First-principles data

tetragonal BaO$_{3}$Ti, +2.4% biaxial strain in the (100) plane / r2SCAN+D3(BJ) / V/N 13.2 A^3/atom [observed: unstrained BaO3Ti (P4mm): volume 12.86 Å³/atom (diffraction)]
ScGaO3 (R3c) / PBE / V/N 11.0 A^3/atom